First-principles data

tetragonal SnZrBa2O6 in P4/mmm ((110) in-plane biaxial strain of +2.4%) was studied in DFT-PBEsol (remark: without LO-TO splitting), where its maximum zone-center phonon frequency (no LO-TO splitting) equals 744 cm^-1. vacancy-ordered double perovskite rubidium hexachloroplatinate(IV) in Fm-3m was studied in DFT-PBEsol (remark: without LO-TO splitting), where its maximum zone-center phonon frequency (no LO-TO splitting) equals 340 cm^-1. A freestanding sheet of molybdenum(IV) telluride (isotropic in-plane strain of +1.2%) was studied in PET-OMat-S (machine-learned potential) (remark: without LO-TO splitting), where its maximum zone-center phonon frequency (no LO-TO splitting) equals 289 cm^-1. Within DFT-PBE, tetragonal SnCO4 in I-4 ((001) in-plane biaxial strain of +2.4%) (remark: without LO-TO splitting) is found to have a maximum zone-center phonon frequency (no LO-TO splitting) of 938 cm^-1. Within DFT-PBEsol, CuAu-type copper indium selenide ((001) in-plane biaxial strain of -2%) (remark: without LO-TO splitting) is found to have a maximum zone-center phonon frequency (no LO-TO splitting) of 215 cm^-1. As measured, unstrained CuInSe2 (I-42d) has a highest zone-centre phonon of 212 cm⁻¹ (unpolarised far-infrared reflectivity). Within PET-OMAD-S (machine-learned potential), trigonal Ga2BSbAs2 in P3m1 (remark: without LO-TO splitting) is found to have a maximum zone-center phonon frequency (no LO-TO splitting) of 594 cm^-1. Within MACE-MPA-0 (machine-learned potential), tetragonal SnBa2Si2O8 in P4bm (remark: without LO-TO splitting) is found to have a maximum zone-center phonon frequency (no LO-TO splitting) of 998 cm^-1. Within PET-OMat-S (machine-learned potential), Ba2FeTaO6 in P4/mmm (remark: not the ground state; without LO-TO splitting) is found to have a maximum zone-center phonon frequency (no LO-TO splitting) of 689 cm^-1. A sheet of CaCuCl4 was studied in DFT-PBEsol (remark: without LO-TO splitting), where its maximum zone-center phonon frequency (no LO-TO splitting) equals 286 cm^-1. Within DFT (LDA), rhombohedral MoSTe in R3m (+3% (0001) biaxial strain, out-of-plane dimension fixed) (remark: without LO-TO splitting) is found to have a maximum zone-center phonon frequency (no LO-TO splitting) of 402 cm^-1. Within DFT-PBEsol, aluminium nitride (remark: without LO-TO splitting) is found to have a maximum zone-center phonon frequency (no LO-TO splitting) of 713 cm^-1. Experiment gives AlN (F-43m) a highest zone-centre phonon of 646 cm⁻¹ (film, infrared spectroscopic ellipsometry). tetragonal NiCoSi4 in P4/mmm (3 GPa) was studied in GFN1-xTB (tight binding) (remark: without LO-TO splitting), where its maximum zone-center phonon frequency (no LO-TO splitting) equals 372 cm^-1. tetragonal cupric sulfide in P42/mmc was studied in DFT-PBEsol (remark: without LO-TO splitting), where its maximum zone-center phonon frequency (no LO-TO splitting) equals 346 cm^-1. Experiment gives CuS (hexagonal, P63/mmc) a highest zone-centre phonon of 474 cm⁻¹ (film, Raman spectroscopy). orthorhombic Pb2SnS3 in Immm (+4.5% (001) biaxial strain, out-of-plane dimension fixed) was studied in DFT-PBEsol (remark: without LO-TO splitting), where its maximum zone-center phonon frequency (no LO-TO splitting) equals 192 cm^-1. orthorhombic ordered Sc0.75Al0.25N in Cmmm was studied in r2SCAN+SOC (remark: without LO-TO splitting), where its maximum zone-center phonon frequency (no LO-TO splitting) equals 710 cm^-1. SnPb4SeTe4 in R3m was studied in PET-OMAD-S (machine-learned potential) (remark: without LO-TO splitting), where its maximum zone-center phonon frequency (no LO-TO splitting) equals 137 cm^-1.